DFT results

| compound | symmetry | system | theory | remark | result | experiment |
|---|---|---|---|---|---|---|
| C₂CdGaSc | P4̄m2 | - | SevenNet-0 (machine-learned potential) | - | minimum optical phonon frequency ω_min at the Γ point (imaginary modes negative) 86.68 cm-1 | - |
| Ge₆NbSi₄Sn | C222 | - | GFN1-xTB (tight binding) | - | minimum optical phonon frequency ω_min at the Γ point (imaginary modes negative) -64.26 cm-1 | - |
| Al₆Ni₂Ru | P3̄m1 | - | LDA | - | minimum optical phonon frequency ω_min at the Γ point (imaginary modes negative) 82.04 cm-1 | - |
| Cd3Hg3Se2Te4 | P3m1 | - | Stillinger-Weber (force field) | - | minimum optical phonon frequency ω_min at the Γ point (imaginary modes negative) 22.73 cm-1 | - |
| Ge₅PbSi₃Zr | P1 | - | PET-OMat-S (machine-learned potential) | - | minimum optical phonon frequency ω_min at the Γ point (imaginary modes negative) 37.93 cm-1 | - |
| CuAu-ordered GaAlAs2 | P-4m2 | - | r²SCAN | - | minimum optical phonon frequency ω_min at the Γ point (imaginary modes negative) 93.83 cm-1 | - |
| ordered AlP₀.₇₅As₀.₂₅ | Amm2 | -3.6% isotropic strain within the (001) plane | LDA | - | minimum optical phonon frequency ω_min at the Γ point (imaginary modes negative) 67.39 cm-1 | - |
| ZrTiO4 | Cmmm | +1.5% uniaxial strain along [001] | rigid-ion Morse (force field) | - | minimum optical phonon frequency ω_min at the Γ point (imaginary modes negative) 179.0 cm-1 | - |
| AlB₃In₂N₆ | P31m | - | SevenNet-l3i5 (machine-learned potential) | - | minimum optical phonon frequency ω_min at the Γ point (imaginary modes negative) -353.4 cm-1 | - |
| ordered LiCl₀.₅Br₀.₅ | P3m1 | +1% isotropic strain within the (0001) plane | r²SCAN | - | minimum optical phonon frequency ω_min at the Γ point (imaginary modes negative) 62.93 cm-1; mean high-frequency relative permittivity 2.523 | - |
| AgAl₂Cu | P6̄m2 | - | PBEsol | - | minimum optical phonon frequency ω_min at the Γ point (imaginary modes negative) 63.63 cm-1 | - |
| ordered SnSe₁.₂₅S₀.₇₅ | Cm | - | PBE+D3(BJ) | - | minimum optical phonon frequency ω_min at the Γ point (imaginary modes negative) 58.71 cm-1 | - |
| In2GaAlAs4 | Pmm2 | - | PET-OMAD-S (machine-learned potential) | - | minimum optical phonon frequency ω_min at the Γ point (imaginary modes negative) 49.39 cm-1 | - |
| FeRu | Cm | - | MACE-MPA-0 (machine-learned potential) | - | minimum optical phonon frequency ω_min at the Γ point (imaginary modes negative) 91.24 cm-1 | - |
| ordered Ge₀.₅Si₀.₅O₂ | Cmmm | under biaxial strain of +2% in the (001) plane, other dimensions fixed | rigid-ion Morse (force field) | - | minimum optical phonon frequency ω_min at the Γ point (imaginary modes negative) 175.3 cm-1 | - |
| ClPZn₂ | P3m1 | - | PET-OMat-S (machine-learned potential) | - | minimum optical phonon frequency ω_min at the Γ point (imaginary modes negative) 37.19 cm-1 | - |
| 4H-carborundum | P6₃mc | initial space group P63mc, form 1 | r²SCAN | - | minimum optical phonon frequency ω_min at the Γ point (imaginary modes negative) 200.1 cm-1; mean high-frequency relative permittivity 6.620 | electronic permittivity 6.78 (4-layer polytype, along c, fit to measured refractive indices) |
| Al₂H₈KTl | Cmmm | - | PET-MAD-S 1.6 (machine-learned potential) | - | minimum optical phonon frequency ω_min at the Γ point (imaginary modes negative) -67.09 cm-1 | - |
| CdI2-type hafnium(IV) selenide | - | +3% isotropic strain within the (0001) plane | r²SCAN+rVV10 | - | minimum optical phonon frequency ω_min at the Γ point (imaginary modes negative) 100.3 cm-1 | - |
| ZnHgSeTe | R3m | - | PBE | - | minimum optical phonon frequency ω_min at the Γ point (imaginary modes negative) 26.32 cm-1 | - |
| ordered Cd₀.₅Zn₀.₅Te | P3m1 | - | Stillinger-Weber (force field) | - | minimum optical phonon frequency ω_min at the Γ point (imaginary modes negative) 54.03 cm-1 | - |
| Co₃Fe₂Pd₃ | P4̄m2 | - | SevenNet-l3i5 (machine-learned potential) | doubtful: it relaxed to a cell whose proportions differ from the given one's by over 8% | minimum optical phonon frequency ω_min at the Γ point (imaginary modes negative) 62.50 cm-1 | - |
| Al₃As₂Sb | I4̄m2 | under biaxial strain of +2% in the (001) plane, other dimensions fixed | r²SCAN | - | minimum optical phonon frequency ω_min at the Γ point (imaginary modes negative) 81.36 cm-1; mean high-frequency relative permittivity 9.256; isotropically averaged refractive index n(λ → ∞) 3.042 | - |
| GeHfN₈Si₄ | Pm | - | PBE | - | minimum optical phonon frequency ω_min at the Γ point (imaginary modes negative) 73.80 cm-1; mean high-frequency relative permittivity 4.957; isotropically averaged refractive index n(λ → ∞) 2.226 | - |
| CuMg₄S₅ | I4/mmm | - | SevenNet-0 (machine-learned potential) | - | minimum optical phonon frequency ω_min at the Γ point (imaginary modes negative) -47.81 cm-1 | - |
| ThCu2Si2 | I4/mmm | - | PET-OMat-S (machine-learned potential) | - | minimum optical phonon frequency ω_min at the Γ point (imaginary modes negative) 65.96 cm-1 | - |
| AlAsGaN | P3m1 | - | PET-OMAD-S (machine-learned potential) | - | minimum optical phonon frequency ω_min at the Γ point (imaginary modes negative) 96.93 cm-1 | - |
| AuCu₂ | P3̄m1 | uniaxial [0001] strain of -3% | LDA | - | minimum optical phonon frequency ω_min at the Γ point (imaginary modes negative) 88.68 cm-1 | - |
| demicheleite-(Br) (bismuth thiobromide) | - | - | rVV10 | - | minimum optical phonon frequency ω_min at the Γ point (imaginary modes negative) 25.73 cm-1 | - |
| antimony tritelluride | - | isolated sheet, uniaxial strain εxx = +0.8%, x ∥ shortest lattice vector | PBE | - | minimum optical phonon frequency ω_min at the Γ point (imaginary modes negative) 44.38 cm-1 | - |
| Ga₂N₃Y | Cmcm | keeping the YSc₂N₃ lattice | PBE | - | minimum optical phonon frequency ω_min at the Γ point (imaginary modes negative) -256.2 cm-1 | - |
| GePbSn₂ | Pmm2 | - | PET-MAD-S 1.6 (machine-learned potential) | - | minimum optical phonon frequency ω_min at the Γ point (imaginary modes negative) 33.79 cm-1 | - |